First-principles data

Nb2Se3 in P21/m; r2SCAN; K_0: 71 GPa
SrPtSn in Pnma, #62; r2SCAN; K_0: 77 GPa
NbFeBe in Imma, #74; r2SCAN; K_0: 166 GPa
Pb5Cu10Hg3Zn2S20 in C2; r2SCAN; K_0: 67 GPa
Sc2CuGa3 in Pmm2; r2SCAN; K_0: 96 GPa
Cs8Hg7MnH8F48 in Cm; r2SCAN; K_0: 17 GPa
K₂Pd₃Se₄ in Fddd, #70; r2SCAN; K_0: 24 GPa
NbFe₃Ni₁₂ in Im3̄m, #229; r2SCAN; K_0: 215 GPa
LaAg4Ga2 in Cmmm; r2SCAN; K_0: 86 GPa
MoP₂ in Cmc2₁, #36; r2SCAN; K_0: 182 GPa [observed: bulk modulus 238 GPa (equation-of-state fit to compression data)]
Fe₂Al₁₃ in P1̄, #2; r2SCAN; K_0: 100 GPa
CuAu₄ in R3̄m, #166; r2SCAN; K_0: 153 GPa
YMoO₃ in R3̄, #148; r2SCAN+U; K_0: 168 GPa
Y4As3 in R-3m; r2SCAN+D4; K_0: 66 GPa
Ca₁₉Ag₈N₇ in Fm3̄m, #225; r2SCAN; K_0: 48 GPa
Zr2NbC2 in C2/m; r2SCAN; K_0: 183 GPa
Pd₅SnTe₂ in I4/mmm, #139; r2SCAN; K_0: 36 GPa
CuGeAsSe in Pmn2₁, #31; r2SCAN; K_0: 70 GPa
BaAu₄Bi₁₂ in Im3̄, #204; r2SCAN+rVV10; K_0: 62 GPa
Zn7Sb2O12 in C2/c; r2SCAN; K_0: 156 GPa
Nb5Se2S2 in C2/m; r2SCAN; K_0: 130 GPa
Ni₂Rh₁₃ in P1̄, #2; r2SCAN; K_0: 265 GPa
Hf₃Zr₃N in Fd3̄m, #227; r2SCAN; K_0: 114 GPa
Cd2Ge2SbAs3 in C2; r2SCAN+rVV10; K_0: 59 GPa